DFT results

Fe1 Mo2 O8 Tl1 (space group P-3m1, trigonal) | PBE+U | lattice constant a: 5.761 Å | lattice constant c: 7.615 Å
NaAgSe (space group Cmme) | DFT (PBEsol) | lattice constant a: 6.945 Å | lattice constant b: 8.227 Å | lattice constant c: 5.617 Å | density: 4.342 g/cm³ | mean distance to the nearest neighbour: 2.600 Å
NiAs-type aluminum arsenide (space group P6$_3$/mmc), uniaxially strained by -2% along [0001] | r2SCAN meta-GGA | lattice constant a: 3.778 Å | lattice constant c: 5.784 Å | density: 4.733 g/cm³ | mean distance to the nearest neighbour: 2.617 Å | shortest distance from Al to its first shell of neighbours: 2.617 Å | longest distance from Al to its first shell of neighbours: 2.617 Å; vs expt.: unstrained AlAs (zincblende, F-43m): density 3.76 g/cm³
tetragonal Fe$_2$TiSr$_3$O$_9$ (space group P4/mmm) | r2SCAN meta-GGA | lattice constant a: 3.865 Å | lattice constant c: 11.58 Å | density: 5.436 g/cm³ | mean distance to the nearest neighbour: 2.081 Å | shortest distance from Ti to its first shell of neighbours: 1.933 Å | longest distance from Ti to its first shell of neighbours: 1.967 Å
tetragonal Al$_2$Fe$_2$Y (space group I4/mmm), spin polarization neglected | DFT (PBEsol) | lattice constant a: 4.036 Å | lattice constant c: 9.685 Å | density: 5.358 g/cm³ | mean distance to the nearest neighbour: 2.411 Å
MgAg2SiTe4 (space group I-42m), -0.5% uniaxial strain along [110] | HSE06 hybrid DFT | lattice constant a: 6.269 Å | lattice constant c: 12.74 Å | density: 5.165 g/cm³ | mean distance to the nearest neighbour: 2.630 Å | shortest distance from Ag to its first shell of neighbours: 2.784 Å | longest distance from Ag to its first shell of neighbours: 2.786 Å
triclinic C$_{14}$H$_{12}$O$_8$S$_4$ (space group P-1), uniaxially strained by -0.5% along [001] | r2SCAN+D3(BJ) | lattice constant a: 6.844 Å | lattice constant b: 7.775 Å | lattice constant c: 8.328 Å | density: 1.733 g/cm³ | mean distance to the nearest neighbour: 1.249 Å | shortest distance from S to its first shell of neighbours: 1.736 Å; vs expt.: C14H12O8S4 (P-1): a = 6.867, b = 7.878, c = 8.434 Å (single crystal, 100 K, single-crystal X-ray diffraction, on the paper's own axes)
trigonal Cu$_2$SmLiP$_2$ (space group P-3m1) | DFT (PBEsol) | lattice constant a: 3.963 Å | lattice constant c: 6.608 Å | density: 6.400 g/cm³ | mean distance to the nearest neighbour: 2.462 Å
trigonal TaHf$_2$Cu$_6$As$_6$ (space group P-31m), +3% equibiaxial strain in (11-20) | r2SCAN meta-GGA | lattice constant a: 6.833 Å | lattice constant c: 6.570 Å | density: 8.820 g/cm³ | mean distance to the nearest neighbour: 2.480 Å | shortest distance from As to its first shell of neighbours: 2.416 Å | longest distance from As to its first shell of neighbours: 2.774 Å
cubic cobalt(II) oxide (space group Fm-3m) | DFT (PBEsol) (remark: not the ground state) | lattice constant a: 4.159 Å | density: 6.918 g/cm³ | mean distance to the nearest neighbour: 2.080 Å | shortest distance from Co to its first shell of neighbours: 2.080 Å | longest distance from Co to its first shell of neighbours: 2.080 Å; vs expt.: a = 4.27 Å (fcc lattice), density 6.5 g/cm³ (rocksalt)
orthorhombic C$_{12}$H$_{14}$Ru (space group P2$_1$2$_1$2$_1$), at 1.5 GPa | r2SCAN+D3(BJ) | lattice constant a: 5.660 Å | lattice constant b: 7.652 Å | lattice constant c: 19.18 Å | density: 2.074 g/cm³ | mean distance to the nearest neighbour: 1.123 Å | shortest distance from H to its first shell of neighbours: 1.080 Å; vs expt.: C12H14Ru (P212121): a = 5.953, b = 7.958, c = 19.791 Å (100 K, diffraction, on the paper's own axes)
rhombohedral NiIrGe$_2$Si$_2$ (space group R-3m) | r2SCAN meta-GGA | lattice constant a: 4.001 Å | lattice constant c: 19.78 Å | density: 8.218 g/cm³ | mean distance to the nearest neighbour: 2.404 Å
trigonal Ti$_3$HfC$_2$Se$_2$ (space group P3m1) | r2SCAN meta-GGA | lattice constant a: 3.317 Å | lattice constant c: 11.81 Å | density: 7.436 g/cm³ | mean distance to the nearest neighbour: 2.315 Å
tetragonal PtRu$_2$Zr$_3$ (space group P4/mmm), +2% equibiaxial strain in (001) | r2SCAN meta-GGA | lattice constant a: 3.314 Å | lattice constant c: 9.827 Å | density: 10.32 g/cm³ | mean distance to the nearest neighbour: 2.849 Å | shortest distance from Pt to its first shell of neighbours: 2.886 Å | longest distance from Pt to its first shell of neighbours: 3.314 Å
orthorhombic Co$_2$Fe$_3$Rh$_2$Ir (space group Fmmm) | DFT (PBEsol) | lattice constant a: 7.158 Å | lattice constant b: 7.304 Å | lattice constant c: 7.348 Å | density: 11.82 g/cm³ | mean distance to the nearest neighbour: 2.557 Å
tetragonal Ni$_2$PdPt$_3$Fe$_6$ (space group P4/mmm) | DFT (PBEsol) | lattice constant a: 2.635 Å | lattice constant c: 21.72 Å | density: 12.60 g/cm³ | mean distance to the nearest neighbour: 2.561 Å
CCl2F2 (space group Fdd2), at 4 GPa | HSE06+D3 | lattice constant a: 9.579 Å | lattice constant b: 13.95 Å | lattice constant c: 4.789 Å | density: 2.510 g/cm³ | mean distance to the nearest neighbour: 1.495 Å | shortest distance from Cl to its first shell of neighbours: 1.725 Å; vs expt.: CCl2F2 (Fdd2): a = 10.168, b = 14.964, c = 5.1 Å (1.5 K, powder neutron diffraction, on the paper's own axes)
triclinic C$_{12}$H$_{12}$N$_2$Te$_2$ (space group P-1), at 3 GPa | HSE06+D3 | lattice constant a: 6.442 Å | lattice constant b: 7.106 Å | lattice constant c: 7.336 Å | density: 2.660 g/cm³ | mean distance to the nearest neighbour: 1.213 Å | shortest distance from C to its first shell of neighbours: 1.077 Å
MgHg4S2Se3 (space group R3m), -1.5% biaxial strain in the (0001) plane | r2SCAN meta-GGA | lattice constant a: 4.203 Å | lattice constant c: 53.03 Å | density: 6.924 g/cm³ | mean distance to the nearest neighbour: 2.576 Å | shortest distance from S to its first shell of neighbours: 2.510 Å | longest distance from S to its first shell of neighbours: 2.575 Å
tetragonal In$_4$SbSe$_3$ (space group I4/mmm), -1% equibiaxial strain in (001) | r2SCAN meta-GGA | lattice constant a: 5.866 Å | lattice constant c: 11.87 Å | density: 6.648 g/cm³ | mean distance to the nearest neighbour: 2.931 Å | shortest distance from Se to its first shell of neighbours: 2.927 Å | longest distance from Se to its first shell of neighbours: 2.969 Å
monoclinic Sr$_5$BaO$_6$ (space group C2/m) | HSE06 hybrid DFT | lattice constant a: 6.405 Å | lattice constant b: 11.10 Å | lattice constant c: 6.399 Å | density: 5.202 g/cm³ | mean distance to the nearest neighbour: 2.557 Å | β of the conventional cell: 109.5 °
alpha-Pd$_3$Nb, +1.5% equibiaxial strain in (110) | r2SCAN meta-GGA | lattice constant a: 3.913 Å | lattice constant c: 8.149 Å | density: 10.98 g/cm³ | mean distance to the nearest neighbour: 2.730 Å | shortest distance from Nb to its first shell of neighbours: 2.730 Å | longest distance from Nb to its first shell of neighbours: 2.824 Å; vs expt.: unstrained Pd3Nb (I4/mmm): a = 3.895, c = 7.913 Å (diffraction)
hexagonal iron(II) sulfide (space group P-6m2), at 12 GPa | DFT (PBEsol) (remark: not the ground state) | lattice constant a: 3.074 Å | lattice constant c: 2.865 Å | density: 6.226 g/cm³ | mean distance to the nearest neighbour: 2.281 Å | shortest distance from Fe to its first shell of neighbours: 2.281 Å | longest distance from Fe to its first shell of neighbours: 2.281 Å; vs expt.: FeS (phase not stated) at ambient pressure: density 4.7 g/cm³ (298 K)
trigonal Ni$_4$Co$_5$Rh (space group P3m1) | DFT (PBEsol) | lattice constant a: 2.499 Å | lattice constant c: 20.00 Å | density: 9.709 g/cm³ | mean distance to the nearest neighbour: 2.435 Å | shortest distance from Ni to its first shell of neighbours: 2.429 Å | longest distance from Ni to its first shell of neighbours: 2.586 Å